Computed values

We ran G0W0@HSE06 on zinc blende BP (with r2SCAN cell and atomic positions) and found that its calculated smallest direct gap is 4.76 eV. Measurements on BP (F-43m) find a smallest direct gap of 4.25 eV (film, photo- and electroreflectance).
We ran DFT (r2SCAN) on Mo3O8Zn2 (P63mc, no. 186) and found that its calculated smallest direct gap is 1.94 eV. Experimentally, it has a smallest direct gap of 1.9 eV (single crystal, photoelectrochemical photocurrent spectrum).
When α-Bi2O3 (P21/c) (on the r2SCAN structure) is calculated with LC-ωPBE, the calculated smallest direct gap is 8.32 eV. As measured, Bi2O3 (β, tetragonal, P-421c) has a band gap of 2.58 eV.
We ran r²SCAN+D4 on defect chalcopyrite Ga2Se4Zn (I-4, no. 82) and found that its calculated smallest direct gap is 2.10 eV. In the lab, it shows a band gap of 2.2 eV (defect chalcopyrite, 298 K, approximate).
When Ba2O15P5Rb (Pc, no. 7) (with r2SCAN cell and atomic positions) is calculated with CAM-B3LYP, the calculated smallest direct gap is 10.31 eV.
We ran r²SCANh on Bi7F11O5 (C2, no. 5) (with r2SCAN cell and atomic positions) and found that its calculated smallest direct gap is 5.27 eV. In experiments on Bi7F11O5 (C2), the band gap is 4.05 eV (UV-vis diffuse reflectance).
We ran r²SCAN0 on AgI3O9Pd (P-1, no. 2) and found that its calculated smallest direct gap is 4.57 eV.
We ran mBJ on spinel Fe2MnO4 (Fd-3m, no. 227) (r2SCAN+U relaxed structure) and found that its calculated smallest direct gap is 0.81 eV.